Be₂B₆ON₆ (R3̄m) (no spin) was studied in r²SCAN, where its bulk modulus equals 316 GPa.
Within HSE, NbOF₃ (C2) is found to have a theoretical least direct gap of 5.70 eV.
α-MoO₃ was studied in r²SCAN, where its net moment equals 0.0 μB/atom.
Within r²SCAN, the (010) facet of intermetallic ZrRh (Cmcm) is found to have a work function of 3.9 eV.
Within GGA-PBE, the nickel manganese oxide Ni₂Mn₅O₁₂ (P1̄) is found to have an energy of formation of -1.5 eV/atom.
Within GGA-PBE, cubic NiP2 (Pa-3) is found to have a theoretical band gap of 0.0 eV. Experiment gives NiP2 (C2/c) an optical gap of 0.73 eV (298 K).
the nickel vanadium silicide Ni₂VSi (I4/mmm) was studied in r²SCAN, where its density equals 7.17 g/cm³, its energy above competing phases equals 133 meV/atom, its cohesive energy equals 5.04 eV/atom and its states at Fermi level equals 0.68 per eV per atom.
Li5BeZnGe2 (P3m1) was studied in r²SCAN, where its shear modulus equals 47.1 GPa and its Young's modulus equals 109 GPa.
Within r2SCAN+rVV10, intermetallic ThBi₂ (I4/mmm) is found to have a volume of 32 Å³/atom. In experiments on ThBi2 (P4/nmm), the volume is 31.27 Å³/atom (diffraction).
the sodium cadmium selenide Na₂CdSe₂ (Cc) was studied in r2SCAN+rVV10, where its density equals 4.09 g/cm³, its energy above competing phases equals 28 meV/atom and its cohesive energy equals 2.84 eV/atom.
NdZn2 (Imma) was studied in r²SCAN, where its density equals 7.22 g/cm³, its energy above competing phases equals -45 meV/atom and its states at Fermi level equals 0.82 per eV per atom.
intermetallic HfMn₃Rh₄ (Im3̄m) was studied in r²SCAN, where its largest atomic moment equals 3.94 μB, its magnetisation equals 1.34 T, its size of the spin polarisation at Fermi level equals 58 % and its lead of parallel spins over the best other order equals 27 meV per magnetic atom.